Computed values

* V2O3 (R-3): HSE06 highest spin moment of any atom 1.726 μB; vs experiment: V2O3 (C2/c): ordered moment 1.2 μB (for V, neutron diffraction)
* thortveitite-type Sc2Ge2O7 (C2/m), W substituting for Ge, 1 in 6: HSE06 (remark: doubtful: two programs disagree under PBEsol) highest spin moment of any atom 0.933 μB